DFT results

Task: estimate the HSEsol result for Au3FrS2 in C2.
Answer: heat of formation -0.46 eV atom⁻¹

Q: What does optB86b-vdW give for α-SnO in P4/nmm?
A: The mean atomic volume is 17.7 Å3/atom.
As measured, it has a volume of 18.13 Å³/atom (296 K, diffraction).

Task: estimate the r2SCAN+rVV10 result for GaBr in Fm-3m.
Answer: crystallographic density Dx 4.18 g/cm³ and atomisation energy per atom 2.72 eV atom⁻¹

Task: estimate the r2SCAN+rVV10 result for GeAsH in P3m1.
Answer: mean atomic volume 20.2 Å3/atom

Q: What does r2SCAN give for NiK3O2 in P4/mmm?
A: The crystallographic density Dx is 2.44 g/cm³, the E_compound − E_competing phases is 109 meV/atom, the atomisation energy per atom is 3.21 eV atom⁻¹ and the density of states at the Fermi level is 0.55 per eV per atom.

Task: estimate the r2SCAN+D4 result for PtSeI in P2/m.
Answer: theoretical Eg 0.00 eV

Task: estimate the r2SCANh result for CsAs3O4Cl2 in P1.
Answer: magnetic moment per atom 0.00 μB per atom

Q: What does r2SCAN give for LiSO3F in P63?
A: The magnetic moment per atom is 0.00 μB per atom.

Q: What does HSE06 give for GaYTe2 in P-3m1?
A: The theoretical Eg is 0.00 eV.

Task: estimate the r2SCAN result for K2AgRhF6 in Cc.
Answer: crystallographic density Dx 4.24 g/cm³, E_compound − E_competing phases 17 meV/atom and atomisation energy per atom 3.75 eV atom⁻¹

Q: What does r2SCAN+rVV10 give for InMnCl3 in R-3?
A: The mean atomic volume is 27.5 Å3/atom.

Task: estimate the r2SCAN result for KCuF4 in C2/m.
Answer: mean atomic volume 14.3 Å3/atom

Task: estimate the r2SCAN result for BaCuScSe3 in Cmcm.
Answer: energy to release solid Se 1.16 eV per Se atom and mass fraction released as Se in the first step 8.2 %

Task: estimate the r2SCAN result for CaFe2Cl6 in P-31m.
Answer: heat of formation -1.63 eV atom⁻¹

Q: What does r2SCAN+U give for FeSr2O3I in Cm?
A: The mean atomic volume is 21.3 Å3/atom.

Q: What does r2SCAN give for Pt4MgYB4 in C2?
A: The magnetic moment per atom is 0.00 μB per atom.